DFT results

PET-MAD-S 1.6 (machine-learned potential) predicts that Hf$_2$Rh$_3$ (I4/mmm) has a shear modulus (Hill average) of 47.67 GPa, a Young's modulus (Hill average) of 130.8 GPa, a Poisson's ratio (Hill average) of 0.372, a longitudinal speed of sound in a polycrystal of 4.196 km/s, a transverse speed of sound in a polycrystal of 1.892 km/s and an elastic Debye temperature of 249.0 K.
PET-OMat-S (machine-learned potential) predicts that Lu5BiSe4 (Immm) (on the lattice of Sc5BiSe4) has a shear modulus (Hill average) of 35.03 GPa, a Young's modulus (Hill average) of 94.69 GPa, a Poisson's ratio (Hill average) of 0.352, a longitudinal speed of sound in a polycrystal of 3.805 km/s, a transverse speed of sound in a polycrystal of 1.820 km/s and an elastic Debye temperature of 217.5 K.
EAM (force field) gives Fe$_4$PtNi$_3$ (C2/m) a shear modulus (Hill average) of 46.15 GPa, a Young's modulus (Hill average) of 125.9 GPa, a Poisson's ratio (Hill average) of 0.364, a longitudinal speed of sound in a polycrystal of 4.480 km/s, a transverse speed of sound in a polycrystal of 2.072 km/s and an elastic Debye temperature of 308.0 K.
SevenNet-l3i5+D3(BJ) (machine-learned potential) predicts that wolframite InTaO4 (P2/c) has a shear modulus (Hill average) of 64.44 GPa, a Young's modulus (Hill average) of 171.3 GPa, a Poisson's ratio (Hill average) of 0.329, a longitudinal speed of sound in a polycrystal of 5.600 km/s, a transverse speed of sound in a polycrystal of 2.824 km/s and an elastic Debye temperature of 408.2 K.
MACE-MPA-0+D3(BJ) (machine-learned potential) gives SrScAgTe$_3$ (P2$_1$/m) (remark: doubtful: it relaxed to a cell whose proportions differ from the given one's by over 8%) a shear modulus (Hill average) of 21.49 GPa, a Young's modulus (Hill average) of 54.62 GPa, a Poisson's ratio (Hill average) of 0.271, a longitudinal speed of sound in a polycrystal of 3.340 km/s, a transverse speed of sound in a polycrystal of 1.871 km/s and an elastic Debye temperature of 203.9 K.
LDA predicts that CSe$_2$ (Cmce) (at 0.5 GPa) (remark: doubtful: it relaxed to a cell whose proportions differ from the given one's by over 8%) has a shear modulus (Hill average) of 6.97 GPa, a Young's modulus (Hill average) of 18.27 GPa and a Poisson's ratio (Hill average) of 0.310.
SevenNet-0+D3(BJ) (machine-learned potential) predicts that Y$_2$ScAlO$_6$ (C2/m) has a shear modulus (Hill average) of 67.74 GPa, a Young's modulus (Hill average) of 179.5 GPa, a Poisson's ratio (Hill average) of 0.325, a longitudinal speed of sound in a polycrystal of 7.192 km/s, a transverse speed of sound in a polycrystal of 3.663 km/s and an elastic Debye temperature of 543.4 K.
MACE-MPA-0 (machine-learned potential) gives TaW6 (C2/m) a shear modulus (Hill average) of 139.4 GPa, a Young's modulus (Hill average) of 369.8 GPa, a Poisson's ratio (Hill average) of 0.326, a longitudinal speed of sound in a polycrystal of 5.380 km/s, a transverse speed of sound in a polycrystal of 2.734 km/s and an elastic Debye temperature of 359.6 K.
MACE-MPA-0 (machine-learned potential) predicts that V4Mn3 (R-3m) has a shear modulus (Hill average) of 87.69 GPa, a Young's modulus (Hill average) of 230.4 GPa, an elastic constant C11 of 303.0 GPa, an elastic constant C12 of 144.7 GPa, an elastic constant C13 of 161.0 GPa and an elastic constant C33 of 316.6 GPa.
r2SCAN gives Ba$_4$HgPb$_2$ (R-3m) a shear modulus (Hill average) of 14.16 GPa, a Young's modulus (Hill average) of 35.24 GPa, an elastic constant C11 of 42.26 GPa, an elastic constant C12 of 14.10 GPa and an elastic constant C13 of 13.41 GPa.
PET-OMat-S (machine-learned potential) predicts that Sr3Ag2Zn2P4 (P-3m1) has a shear modulus (Hill average) of 35.08 GPa, a Young's modulus (Hill average) of 87.50 GPa, an elastic constant C11 of 119.8 GPa, an elastic constant C12 of 41.49 GPa, an elastic constant C13 of 28.95 GPa and an elastic constant C33 of 89.15 GPa.
PBEsol predicts that YbSb2O4I (P4/mmm) has a shear modulus (Hill average) of 45.21 GPa, a Young's modulus (Hill average) of 113.5 GPa, an elastic constant C11 of 185.8 GPa, an elastic constant C12 of 89.03 GPa, an elastic constant C13 of 27.30 GPa and an elastic constant C33 of 97.93 GPa.
SevenNet-0 (machine-learned potential) gives AgNi$_3$Al$_4$ (P4/mmm) a shear modulus (Hill average) of 34.56 GPa, a Young's modulus (Hill average) of 95.98 GPa, an elastic constant C11 of 154.3 GPa, an elastic constant C12 of 133.0 GPa, an elastic constant C13 of 132.9 GPa and an elastic constant C33 of 195.2 GPa.
MACE-MPA-0 (machine-learned potential) predicts that Zr3Se (Cmcm) has a shear modulus (Hill average) of 44.26 GPa, a Young's modulus (Hill average) of 119.1 GPa, a Poisson's ratio (Hill average) of 0.346, a longitudinal speed of sound in a polycrystal of 5.152 km/s, a transverse speed of sound in a polycrystal of 2.500 km/s and an elastic Debye temperature of 304.8 K.
SevenNet-l3i5 (machine-learned potential) gives KNi$_2$Se$_2$ (I4/mmm) (on the lattice of KNi2S2) a shear modulus (Hill average) of 10.64 GPa, a Young's modulus (Hill average) of 29.52 GPa, an elastic constant C11 of 63.61 GPa, an elastic constant C12 of 55.27 GPa, an elastic constant C13 of 41.59 GPa and an elastic constant C33 of 39.02 GPa.
MACE-MPA-0 (machine-learned potential) predicts that Li$_4$PbP$_2$ (R-3m) has a shear modulus (Hill average) of 13.76 GPa, a Young's modulus (Hill average) of 34.13 GPa, an elastic constant C11 of 59.20 GPa, an elastic constant C12 of 2.74 GPa, an elastic constant C13 of 1.64 GPa and an elastic constant C33 of 67.15 GPa.
r2SCAN predicts that Sb6MoO12 (R-3) has a shear modulus (Hill average) of 13.40 GPa, a Young's modulus (Hill average) of 33.67 GPa, an elastic constant C11 of 34.07 GPa, an elastic constant C12 of 13.68 GPa and an elastic constant C13 of 8.11 GPa.
PET-OMat-S (machine-learned potential) gives LaEuTi$_2$O$_6$ (P4/mmm) a shear modulus (Hill average) of 84.79 GPa, a Young's modulus (Hill average) of 219.0 GPa, an elastic constant C11 of 317.6 GPa, an elastic constant C12 of 102.6 GPa, an elastic constant C13 of 103.3 GPa and an elastic constant C33 of 319.1 GPa.
PBEsol predicts that CdGa2 (I4/mmm) has a shear modulus (Hill average) of 9.19 GPa, a Young's modulus (Hill average) of 26.19 GPa, an elastic constant C11 of 66.20 GPa, an elastic constant C12 of 55.72 GPa, an elastic constant C13 of 50.09 GPa and an elastic constant C33 of 81.82 GPa.
SevenNet-l3i5 (machine-learned potential) gives RuNiCu$_5$Al (Pmm2) a shear modulus (Hill average) of 40.64 GPa, a Young's modulus (Hill average) of 112.8 GPa, a Poisson's ratio (Hill average) of 0.388, a longitudinal speed of sound in a polycrystal of 5.122 km/s, a transverse speed of sound in a polycrystal of 2.191 km/s and an elastic Debye temperature of 318.8 K.
r2SCAN predicts that Ag$_5$Al$_3$ (P3m1) has a shear modulus (Hill average) of 33.26 GPa, a Young's modulus (Hill average) of 89.97 GPa, an elastic constant C11 of 144.7 GPa, an elastic constant C12 of 91.15 GPa, an elastic constant C13 of 65.72 GPa and an elastic constant C33 of 180.9 GPa.
PET-MAD-S 1.6 (machine-learned potential) predicts that TaW$_2$Ru (Fm-3m) has a shear modulus (Hill average) of 95.73 GPa, a Young's modulus (Hill average) of 254.1 GPa, an elastic constant C11 of 382.6 GPa, an elastic constant C12 of 175.8 GPa, an elastic constant C44 of 90.91 GPa and a Poisson's ratio (Hill average) of 0.327.
PET-OMAD-S (machine-learned potential) gives CdPbTe2 (P4/mmm) a shear modulus (Hill average) of 20.86 GPa, a Young's modulus (Hill average) of 54.22 GPa, an elastic constant C11 of 73.37 GPa, an elastic constant C12 of 47.72 GPa, an elastic constant C13 of 14.92 GPa and an elastic constant C33 of 103.7 GPa.
PET-MAD-S 1.6 (machine-learned potential) gives ordered CdAl$_{1.5}$Ga$_{0.5}$S$_4$ (C2) a shear modulus (Hill average) of 23.69 GPa, a Young's modulus (Hill average) of 60.20 GPa, a Poisson's ratio (Hill average) of 0.271, a longitudinal speed of sound in a polycrystal of 4.785 km/s, a transverse speed of sound in a polycrystal of 2.683 km/s and an elastic Debye temperature of 313.6 K.
r2SCAN+D3(BJ) gives C$_{16}$H$_4$F$_6$P$_2$S$_2$ (P-1) a shear modulus (Hill average) of 7.04 GPa, a Young's modulus (Hill average) of 18.02 GPa and a Poisson's ratio (Hill average) of 0.279.
As measured, CdGeO3 (garnet) has a transverse speed of sound of 2.95 km/s (polycrystal, sample density 6.50 g/cm3). As measured, CdGeO3 (phase not stated) has a longitudinal speed of sound of 4.78 km/s (polycrystal, complex structure, not garnet, bulk density 5.71 g/cm3). MACE-MPA-0 (machine-learned potential) predicts that CdGeO$_3$ (R-3c) has a shear modulus (Hill average) of 78.91 GPa, a Young's modulus (Hill average) of 206.1 GPa, a Poisson's ratio (Hill average) of 0.306, a longitudinal speed of sound in a polycrystal of 6.267 km/s, a transverse speed of sound in a polycrystal of 3.312 km/s and an elastic Debye temperature of 499.3 K.
MACE-MPA-0+D3(BJ) (machine-learned potential) gives Ir4Sb4TeS3 (R3) a shear modulus (Hill average) of 80.93 GPa, a Young's modulus (Hill average) of 207.9 GPa, an elastic constant C11 of 271.8 GPa, an elastic constant C12 of 111.8 GPa, an elastic constant C13 of 109.1 GPa and an elastic constant C33 of 244.8 GPa.
MACE-MPA-0 (machine-learned potential) gives Zr$_2$PtNiGe$_2$ (R3m) a shear modulus (Hill average) of 61.22 GPa, a Young's modulus (Hill average) of 163.0 GPa, an elastic constant C11 of 242.2 GPa, an elastic constant C12 of 122.8 GPa, an elastic constant C13 of 112.5 GPa and an elastic constant C33 of 271.1 GPa.
PBEsol gives Ag$_3$TeO$_3$F$_3$ (R3) a shear modulus (Hill average) of 7.59 GPa, a Young's modulus (Hill average) of 21.61 GPa, an elastic constant C11 of 99.73 GPa, an elastic constant C12 of 88.57 GPa, an elastic constant C13 of 39.77 GPa and an elastic constant C33 of 33.04 GPa.
SevenNet-0 (machine-learned potential) predicts that Ca2HfBiO6 (C2/m) has a shear modulus (Hill average) of 60.01 GPa, a Young's modulus (Hill average) of 156.1 GPa, a Poisson's ratio (Hill average) of 0.300, a longitudinal speed of sound in a polycrystal of 5.653 km/s, a transverse speed of sound in a polycrystal of 3.019 km/s and an elastic Debye temperature of 414.5 K.
In experiments on PtBi2 (cubic beta phase, Pa-3), the Debye temperature is 199 K (single crystal, calorimetric, relaxation calorimetry). SevenNet-l3i5 (machine-learned potential) gives PtBi$_2$ (C2/m) a shear modulus (Hill average) of 10.14 GPa, a Young's modulus (Hill average) of 28.30 GPa, a Poisson's ratio (Hill average) of 0.395, a longitudinal speed of sound in a polycrystal of 2.142 km/s, a transverse speed of sound in a polycrystal of 0.891 km/s and an elastic Debye temperature of 100.6 K.
GFN1-xTB (tight binding) predicts that In$_4$P$_3$Bi (I-42m) has a shear modulus (Hill average) of 21.05 GPa, a Young's modulus (Hill average) of 56.30 GPa, an elastic constant C11 of 77.08 GPa, an elastic constant C12 of 48.32 GPa, an elastic constant C13 of 47.82 GPa and an elastic constant C33 of 77.44 GPa.